Crystal  Space group  System  measured  Functional  Remark  Result
hexagonal La5Pb3  No. 193  -  -  DFT-PBE  -  lattice constant a 9.632 Å; lattice constant c 7.082 Å; density 7.682 g/cm³; mean distance to the nearest neighbour 3.342 Å
monoclinic ordered Ga0.5Al1.5BP3  No. 8  -3% isotropic strain within the (100) plane  -  DFT-PBE  -  lattice constant a 13.91 Å; lattice constant b 3.505 Å; lattice constant c 8.502 Å; density 2.957 g/cm³; mean distance to the nearest neighbour 2.129 Å; shortest distance from P to its first shell of neighbours 1.970 Å
monoclinic Pd3Cd3Sb2  No. 6  -  -  DFT-PBEsol  -  lattice constant a 5.423 Å; lattice constant b 4.473 Å; lattice constant c 6.591 Å; density 9.726 g/cm³; mean distance to the nearest neighbour 2.740 Å; β of the conventional cell 106.0 °
monoclinic ordered Ta0.25Nb0.75As0.5P0.5  No. 8  +0.5% isotropic strain within the (001) plane  -  DFT-PBEsol  -  lattice constant a 11.99 Å; lattice constant b 3.381 Å; lattice constant c 6.759 Å; density 8.491 g/cm³; mean distance to the nearest neighbour 2.540 Å; shortest distance from P to its first shell of neighbours 2.508 Å
monoclinic CdHg5Te6  No. 5  +2% isotropic strain within the (001) plane  -  DFT-PBE  -  lattice constant a 22.43 Å; lattice constant b 4.931 Å; lattice constant c 7.890 Å; density 7.511 g/cm³; mean distance to the nearest neighbour 2.746 Å; shortest distance from Cd to its first shell of neighbours 2.841 Å
ZrAl3-type Pd3Tl  -  -  a = 4.107, c = 15.303 Å (X-ray and neutron powder diffraction)  DFT-r2SCAN  -  lattice constant a 4.141 Å; lattice constant c 15.43 Å; density 13.15 g/cm³; mean distance to the nearest neighbour 2.826 Å
monoclinic SnSi2Ge3  No. 8  Cm ordering, 44% unlike pairs  -  DFT-PBEsol  -  lattice constant a 21.08 Å; lattice constant b 4.053 Å; lattice constant c 7.039 Å; density 4.601 g/cm³; mean distance to the nearest neighbour 2.437 Å; β of the conventional cell 109.5 °
Zn2NCl  R3m  -2% biaxial strain in the (0001) plane  -  PBE+D3(BJ)  -  lattice constant a 3.374 Å; lattice constant c 19.49 Å; density 4.672 g/cm³; mean distance to the nearest neighbour 2.036 Å; shortest distance from Cl to its first shell of neighbours 2.419 Å; longest distance from Cl to its first shell of neighbours 2.419 Å
monoclinic YScAlInN4  No. 8  -1.2% [001] uniaxial strain  -  DFT-r2SCAN  -  lattice constant a 10.64 Å; lattice constant b 3.183 Å; lattice constant c 5.714 Å; density 5.735 g/cm³; mean distance to the nearest neighbour 2.137 Å; shortest distance from Al to its first shell of neighbours 1.946 Å
rhombohedral TaWCN  No. 160  +3% [0001] uniaxial strain  -  DFT-PBEsol  -  lattice constant a 3.093 Å; lattice constant c 15.67 Å; density 15.00 g/cm³; mean distance to the nearest neighbour 2.135 Å; shortest distance from C to its first shell of neighbours 2.075 Å; longest distance from C to its first shell of neighbours 2.178 Å
tetragonal ThIr2Si2  No. 129  +1.5% isotropic strain within the (001) plane  -  DFT-r2SCAN  -  lattice constant a 4.240 Å; lattice constant c 9.789 Å; density 12.70 g/cm³; mean distance to the nearest neighbour 2.581 Å; shortest distance from Si to its first shell of neighbours 2.405 Å; longest distance from Si to its first shell of neighbours 2.474 Å
zinc-blende GeC  No. 216  +1.2% [111] uniaxial strain  -  DFT-PBE  -  lattice constant a 4.622 Å; density 5.694 g/cm³; mean distance to the nearest neighbour 1.998 Å; shortest distance from C to its first shell of neighbours 1.998 Å; longest distance from C to its first shell of neighbours 2.013 Å; mean transverse strain -0.117 %
trigonal PtBi2  No. 157  -1.5% isotropic strain within the (0001) plane  unstrained PtBi2 (pyrite, Pa-3): density = 13.526 g/cm³ (298 K); unstrained PtBi2 (trigonal layered, noncentrosymmetric P31m): a = 6.571, c = 6.171 Å (single crystal, single-crystal X-ray diffraction)  DFT-r2SCAN  -  lattice constant a 6.529 Å; lattice constant c 6.477 Å; density 12.77 g/cm³; mean distance to the nearest neighbour 2.786 Å; shortest distance from Bi to its first shell of neighbours 2.748 Å; longest distance from Bi to its first shell of neighbours 2.845 Å
rhombohedral ScNbC2  No. 166  -  -  DFT-PBEsol  -  lattice constant a 3.175 Å; lattice constant c 15.78 Å; density 5.852 g/cm³; mean distance to the nearest neighbour 2.236 Å; shortest distance from Sc to its first shell of neighbours 2.299 Å; longest distance from Sc to its first shell of neighbours 2.299 Å
orthorhombic ordered BaZr0.5Ti0.5O3  No. 38  +2% isotropic strain within the (001) plane  -  DFT-PBEsol  -  lattice constant a 8.249 Å; lattice constant b 5.967 Å; lattice constant c 5.812 Å; density 5.917 g/cm³; mean distance to the nearest neighbour 2.133 Å; shortest distance from O to its first shell of neighbours 1.845 Å
epsilon-Ag3Sn  -  -2.4% isotropic strain within the (001) plane  Ag3Sn (Pmmn): a = 2.99, c = 4.81 Å (on the paper's own axes); unstrained Ag3Sn (Cu3Ti type (oP8), Pmmn): density = 9.93 g/cm³  DFT-PBEsol  -  lattice constant a 4.654 Å; lattice constant b 5.778 Å; lattice constant c 5.319 Å; density 10.27 g/cm³; mean distance to the nearest neighbour 2.880 Å; shortest distance from Sn to its first shell of neighbours 2.890 Å
tetragonal Ca3V2O5F2  No. 139  -  -  PBE+U  -  lattice constant a 3.927 Å; lattice constant c 20.17 Å
ThCr2Si2-type BaFe2As2  -  -  a = 3.962, c = 13.017 Å (ThCr2Si2 type, 298 K)  DFT-PBE  doubtful  lattice constant a 3.971 Å; lattice constant c 12.62 Å; density 6.652 g/cm³; mean distance to the nearest neighbour 2.541 Å; shortest distance from As to its first shell of neighbours 2.321 Å; longest distance from As to its first shell of neighbours 2.321 Å
rhombohedral ordered Cd0.8Zn0.2S0.6Se0.4  No. 160  +1.6% isotropic strain within the (0001) plane  -  DFT-r2SCAN  -  lattice constant a 4.217 Å; lattice constant c 50.75 Å; density 4.903 g/cm³; mean distance to the nearest neighbour 2.538 Å; shortest distance from Se to its first shell of neighbours 2.446 Å; longest distance from Se to its first shell of neighbours 2.645 Å
MgCdSn2O6  R3  at 10 GPa  -  DFT-PBEsol  -  lattice constant a 5.324 Å; lattice constant c 13.93 Å; density 6.851 g/cm³; mean distance to the nearest neighbour 2.035 Å; shortest distance from O to its first shell of neighbours 2.017 Å; longest distance from O to its first shell of neighbours 2.157 Å
rhombohedral InBP2  No. 160  +1.2% isotropic strain within the (0001) plane  -  DFT-PBE  -  lattice constant a 3.727 Å; lattice constant c 18.83 Å; density 4.125 g/cm³; mean distance to the nearest neighbour 2.143 Å; shortest distance from P to its first shell of neighbours 1.940 Å; longest distance from P to its first shell of neighbours 2.234 Å
cubic ordered Cd0.25Zn0.75S  No. 215  -  -  DFT-PBEsol  -  lattice constant a 5.479 Å; density 4.410 g/cm³; mean distance to the nearest neighbour 2.355 Å
hexagonal Ti2PBr  No. 187  -1% isotropic strain within the (0001) plane  -  DFT-PBE  -  lattice constant a 3.315 Å; lattice constant c 7.084 Å; density 5.090 g/cm³; mean distance to the nearest neighbour 2.536 Å; shortest distance from P to its first shell of neighbours 2.459 Å; longest distance from P to its first shell of neighbours 2.459 Å
orthorhombic KCoPbO4  No. 62  -  -  PBE+U  -  lattice constant a 7.962 Å; lattice constant b 6.504 Å; lattice constant c 9.560 Å